Calculated properties

We ran DFT (PBEsol) on Pt2Mo-type MoNi2 in Immm (-1.5% biaxial strain in the (001) plane) and found that its density of electronic states g(E) within roughly 0.2 eV on either side of the Fermi level is 0.694 states/eV per atom, its avg. Fermi velocity vF is 3.814 10⁵ m/s, its strain energy per atom is 7.999 meV per atom and its average in-plane normal stress (+ tensile, − compressive) is -7.276 GPa.
We ran AM05 on Al2 Rh1 Ru2 Ti1 in Cmmm (+2.4% strain along the [010] axis, no transverse cell relaxation) and found that its density of electronic states g(E) within roughly 0.2 eV on either side of the Fermi level is 0.435 states/eV per atom.
We ran LDA (VWN) on Hf1 Pb2 in P4/nmm (at the lattice parameters of HfSb₂) and found that its density of electronic states g(E) within roughly 0.2 eV on either side of the Fermi level is 0.650 states/eV per atom.
When Ga1 Hf1 Zn1 in Imma is calculated with DFT-LDA, the density of electronic states g(E) within roughly 0.2 eV on either side of the Fermi level is 0.536 states/eV per atom.
We ran DFT-LDA on Al1 Ga1 Pd1 in F4̄3m and found that its density of electronic states g(E) within roughly 0.2 eV on either side of the Fermi level is 0.368 states/eV per atom and its avg. Fermi velocity vF is 11.02 10⁵ m/s.
We ran PBEsol+SOC on CuAl2-type FeGe₂ and found that its density of electronic states g(E) within roughly 0.2 eV on either side of the Fermi level is 0.500 states/eV per atom, its largest single-site spin moment (m_max) is 1.333 μ_B and its magnitude of the largest atomic orbital magnetic moment is 0.022 μ_B. Measurements on FeGe2 (I4/mcm) find an ordered moment of 1.2 μB (for Fe).
We ran MS0 on In1 Pd1 Ta1 in Cmcm and found that its density of electronic states g(E) within roughly 0.2 eV on either side of the Fermi level is 0.404 states/eV per atom.
We ran r2SCAN+SOC on In4 N1 P3 in R3m (biaxially strained by +3% in the (0001) plane, cell otherwise fixed) (remark: doubtful: the average over energy may be far from the value at the Fermi level itself, and can even change the other way) and found that its density of electronic states g(E) within roughly 0.2 eV on either side of the Fermi level is 0.043 states/eV per atom.
When Y2RhSi2 in P4/mbm is calculated with DFT (r2SCAN), the density of electronic states g(E) within roughly 0.2 eV on either side of the Fermi level is 0.475 states/eV per atom.
When Fe1 Ge3 Ir4 in P4/mmm is calculated with WC, the density of electronic states g(E) within roughly 0.2 eV on either side of the Fermi level is 0.908 states/eV per atom, the spin polarisation near the Fermi level is -32.36 % and the largest single-site spin moment (m_max) is 2.827 μ_B.
When BaSrPt2Ga2Sn4 in Amm2 is calculated with hybrid DFT (HSE06), the density of electronic states g(E) within roughly 0.2 eV on either side of the Fermi level is 0.275 states/eV per atom.
We ran vdW-DF3-opt1 on CrB-type YGe and found that its density of electronic states g(E) within roughly 0.2 eV on either side of the Fermi level is 0.504 states/eV per atom and its avg. Fermi velocity vF is 4.523 10⁵ m/s.
When Mn3 Mo1 in Immm (-1.6% isotropic strain within the (001) plane) is calculated with WC, the density of electronic states g(E) within roughly 0.2 eV on either side of the Fermi level is 1.364 states/eV per atom, the avg. Fermi velocity vF is 2.396 10⁵ m/s, the spin polarisation near the Fermi level is 51.00 % and the largest single-site spin moment (m_max) is 1.535 μ_B.
We ran DFT-LDA on Cu6 Ga1 Hf1 in P4/mmm (at the lattice parameters of HfRh₆Ga) and found that its density of electronic states g(E) within roughly 0.2 eV on either side of the Fermi level is 0.617 states/eV per atom.
We ran DFT (PBEsol) on LaPdSi in P-6m2 (+2.4% uniaxial strain along [1-100]) and found that its density of electronic states g(E) within roughly 0.2 eV on either side of the Fermi level is 0.838 states/eV per atom, its avg. Fermi velocity vF is 3.438 10⁵ m/s, its strain energy per atom is 2.889 meV per atom and its uniaxial stress (tension positive) is 1.554 GPa.
We ran r2SCAN+rVV10+SOC on B1 Pd1 in Cmcm and found that its density of electronic states g(E) within roughly 0.2 eV on either side of the Fermi level is 0.335 states/eV per atom and its avg. Fermi velocity vF is 5.795 10⁵ m/s.